RPBE run on Pb2S3 (space group Pnma), compare: mixture finished: volume in RPBE = 32.36 Å³ per atom, formation energy in RPBE = -0.168 eV per atom
RPBE run on rhombohedral potassium hexafluoroarsenate (space group R-3), compare: mixture finished: volume in RPBE = 17.67 Å³ per atom, formation energy in RPBE = -2.335 eV per atom; vs measured: volume 14.17 Å³/atom (291 K, diffraction)
RPBE run on purple gold (AuAl2), compare: elements finished: volume in RPBE = 18.91 Å³ per atom, formation energy in RPBE = -0.417 eV per atom; vs measured: volume 18.00 Å³/atom (diffraction), formation enthalpy -30.2 kcal/mol, or -0.437 eV/atom (298 K)
RPBE run on SrAl2O4 (space group P21), compare: elements finished: volume in RPBE = 14.64 Å³ per atom, formation energy in RPBE = -2.885 eV per atom; vs measured: volume 13.71 Å³/atom (diffraction), formation enthalpy -2340.5 kJ/mol (298 K)
RPBE run on Pt2SnSi (space group Pmn21), compare: mixture finished: volume in RPBE = 18.01 Å³ per atom, formation energy in RPBE = -0.546 eV per atom
RPBE run on defect chalcopyrite cadmium indium telluride, compare: elements finished: volume in RPBE = 39.84 Å³ per atom, formation energy in RPBE = -0.417 eV per atom; vs measured: volume 34.10 Å³/atom (diffraction)
RPBE run on NaBaFe2O6 (space group P4/mmm), compare: mixture finished: volume in RPBE = 11.84 Å³ per atom, formation energy in RPBE = -1.359 eV per atom, largest moment on an atom in RPBE = 2.69 μB
RPBE run on GdMgPd2 (space group Fm-3m), compare: mixture finished: volume in RPBE = 20.41 Å³ per atom, formation energy in RPBE = -0.749 eV per atom, largest moment on an atom in RPBE = 6.97 μB
RPBE run on Li5Ga2 (space group R-3m), compare: mixture finished: volume in RPBE = 16.51 Å³ per atom, formation energy in RPBE = -0.247 eV per atom
RPBE run on ZrTa2B6 (space group P63/mmc), compare: mixture finished: volume in RPBE = 9.66 Å³ per atom, formation energy in RPBE = -0.765 eV per atom
RPBE run on Ba2Cu3O4Br2 (space group I4/mmm), compare: mixture finished: volume in RPBE = 22.60 Å³ per atom, formation energy in RPBE = -1.355 eV per atom, largest moment on an atom in RPBE = 0.40 μB; vs measured: volume 20.31 Å³/atom (diffraction)
RPBE run on ZrOS (space group R-3m), compare: structure finished: volume in RPBE = 20.80 Å³ per atom, formation energy in RPBE = -2.327 eV per atom; vs measured: ZrOS (P213): volume 15.40 Å³/atom (diffraction)